Task: estimate the PET-OMat-S (machine-learned potential) result for ordered In₀.₂₅Al₀.₇₅Sb₀.₇₅As₀.₂₅ in P3m1.
Answer: bulk modulus 48 GPa

Task: estimate the r²SCAN-L result for LaMo₂B₂N in I4/mmm.
Answer: volume 14 Å³/atom

Task: estimate the PET-OMat-S (machine-learned potential) result for WIr2Ni in P4/mmm.
Answer: lowest optical phonon at the zone centre (negative if imaginary) 47.15 cm⁻¹

Task: estimate the SevenNet-l3i5 (machine-learned potential) result for Sn₃ZrSe₈ in P3̄m1 (remark: doubtful: it includes the strain energy of another functional's geometry).
Answer: formation energy -0.6 eV/atom

Task: estimate the revTPSS result for Au in Fm-3m (+1% uniaxial strain along [110]).
Answer: density of states within about 0.2 eV of the Fermi level 0.285 states/eV per atom, mean Fermi velocity 13.47 10⁵ m/s, Drude plasma energy (mean over directions) 8.864 eV and resistivity times mean free path, ρλ (mean over directions) 8.553 10⁻¹⁶ Ω m²
In the lab, unstrained Au (Fm-3m) shows a plasma energy of 8.6 eV (Drude model).

Q: What does PET-OMat-S (machine-learned potential) give for InAl₂N₃ in P3m1 (+1.5% biaxial strain in the (10-10) plane)?
A: The energy relative to the unstrained cell is 5.542 meV/atom and the mean in-plane stress, positive in tension is 4.758 GPa.

Q: What does rev-vdW-DF2 give for CrRh4 in I4/m (-1% uniaxial strain along [100])?
A: The density of states within about 0.2 eV of the Fermi level is 1.129 states/eV per atom, the spin polarisation near the Fermi level is 17.31 % and the largest spin moment on one atom is 1.879 μB.

Task: estimate the DFT (LDA) result for BiSeO in I4/mmm.
Answer: bulk modulus 84 GPa

Task: estimate the DFT-PBEsol result for HgMn₃STe₃ in C2.
Answer: bulk modulus 42 GPa

Q: What does PBEsol+DMFT give for MnPd₂PtO₆ in Cmmm (+1.5% biaxial strain in the (001) plane)?
A: The calculated band gap is 0.0 eV.

Task: estimate the DFT-r2SCAN result for LiVPtZn in F-43m (on the lattice of LiNbPtZn).
Answer: calculated smallest direct gap 0.517 eV

Q: What does GFN1-xTB (tight binding) give for Ga4N3As in Pmm2?
A: The lowest optical phonon at the zone centre (negative if imaginary) is 60.54 cm⁻¹.

Q: What does DFT-r2SCAN give for Ba₂Cu₂MnO₂Se₂ in I4/mmm?
A: The density of states within about 0.2 eV of the Fermi level is 0.085 states/eV per atom, the spin polarisation near the Fermi level is -30.32 % and the largest spin moment on one atom is 4.212 μB.

Q: What does MS-B86bl give for HfGeO₄ in Cmmm (at 5 GPa)?
A: The volume is 11 Å³/atom.
Measurements on HfGeO4 (I41/a) at ambient pressure find a volume of 10.34 Å³/atom (diffraction).

Task: estimate the DFT-r2SCAN result for Ti₃Ga in Pm3̄n.
Answer: formation energy -0.3 eV/atom

Task: estimate the r²SCAN+D3(BJ) result for ordered Cd₀.₆Hg₀.₄S in R3m (-1% uniaxial strain along [0001]).
Answer: calculated smallest direct gap 0.586 eV